compound & symmetry & case & measured & theory & average volume per atom [Å^3/atom] \\
\hline
VNbWC$_{3}$ & No. 107 & +1.5% strain applied along the [100] axis & - & HSE06 & 10.2 \\
orthorhombic Cu2GeSe3 & Imm2 & - & Cu2GeSe3 (Cc): volume 21.48 Å³/atom (293 K, diffraction) & SG4 & 21.1 \\
AsSeCl & No. 156 & under an applied pressure of 1 GPa & - & r2SCAN+D3(BJ) & 23.2 \\
half-Heusler lithium zinc arsenide & No. 216 & - & - & PET-OMat-S (machine-learned potential) & 17.7 \\
dehydroxylated pyrophyllite (Al2Si4O11) & P-1 & +0.75% uniaxial strain along [010] & unstrained Al2Si4O11 (P-1): volume 13.06 Å³/atom (diffraction) & SevenNet-l3i5+D3(BJ) (machine-learned potential) & 13.2 \\
Al$_{4}$N$_{3}$As & No. 25 & - & - & HSE06 & 12.6 \\
WMoSiGe3 & Cm & +1% uniaxial strain along [100] & - & HSEsol & 14.3 \\
Cd3Hg2Se2Te3 & R3m & - & - & HISS & 32.1 \\
GaPOS3 & P1 & - & - & LDA & 19.5 \\
TiNb$_{2}$Ta$_{2}$N$_{5}$ & No. 156 & - & - & PET-OMAD-S (machine-learned potential) & 10.4 \\
Ba$_{2}$La$_{2}$O$_{2}$Se$_{2}$S & No. 12 & - & - & HSE06 & 27.2 \\
Al$_{2}$Ga$_{2}$N$_{3}$P & No. 8 & - & - & HISS & 12.7 \\
Ba2AlGa3Te8 & P-42m & - & - & HISS & 35.3 \\
cadmium silicon phosphide & No. 33 & - & - & PBEsol & 21.0 \\
Mg3PtPd2 & P4/mmm & - & - & r²SCAN & 15.6 \\
Sr2Nb2O7 & Cmc21 & - & volume 13.58 Å³/atom (diffraction) & r²SCAN & 13.9 \\
NiZnSi & Imma & - & - & r²SCAN & 13.8 \\
Mg3CdGe8 & R-3m & - & - & MACE-MPA-0 (machine-learned potential) & 21.6 \\
AuCdGaTe3 & P1 & - & - & MACE-MPA-0 (machine-learned potential) & 33.1 \\
Li$_{4}$Sn$_{2}$Se$_{3}$STe$_{2}$ & No. 1 & - & - & r2SCAN0 & 27.0 \\
MoTa$_{2}$W$_{3}$ & No. 35 & - & - & HSE06 & 16.4 \\
Ba$_{5}$Te$_{3}$SSe & No. 8 & - & - & HSE06 & 39.9 \\
NbPt$_{2}$Zn$_{3}$ & No. 123 & - & - & TM & 14.5 \\
MgGaTlSe2Te2 & C2 & - & - & PBEsol & 29.8 \\
GaAl$_{4}$As$_{5}$ & No. 8 & - & - & LDA & 22.3 \\
rock-salt barium oxide & - & biaxially strained by +2.4% in the (001) plane & - & r2SCAN+D4 & 21.8 \\
LiBa2AgAs2 & P-6m2 & - & - & LDA & 25.8 \\
RhPdCuAl & No. 216 & under an applied pressure of 12 GPa & - & WC & 12.5 \\
MgGaAlSeS$_{2}$Te & No. 1 & biaxially strained by +1.6% in the (001) plane & - & PET-OMat-S+D3(BJ) (machine-learned potential) & 24.9 \\
Ti$_{4}$GaB$_{2}$S & No. 187 & - & - & MACE-MPA-0 (machine-learned potential) & 13.9 \\
Ti4O & Pm-3m & - & - & MACE-MPA-0 (machine-learned potential) & 13.8 \\
LaTe2 & P21/c & - & LaTe2 (P4/nmm): volume 31.74 Å³/atom (diffraction) & r²SCAN & 32.6 \\